{"formula": "SnGeSi2O8", "sg": "Immm, orthorhombic", "xc": "PBE+D3", "volume [Å³/atom]": 10}
{"formula": "SrHfCu8Ge2", "sg": "Cmmm, orthorhombic", "case": "(010) in-plane biaxial strain of -1.6%", "xc": "PET-OMAD-S (machine-learned potential)", "volume [Å³/atom]": 14}
{"formula": "CrB-type vanadium monoboride", "sg": "Cmcm, orthorhombic", "case": "(001) in-plane biaxial strain of -0.75%", "xc": "PET-OMat-S (machine-learned potential)", "volume [Å³/atom]": 9, "experimental value": "unstrained VB (Cmcm): volume = 9.16 Å³/atom (295 K, diffraction)"}
{"formula": "Al2GaAs3", "sg": "I-4m2, tetragonal", "case": "(110) in-plane biaxial strain of +1%", "xc": "LDA", "volume [Å³/atom]": 23}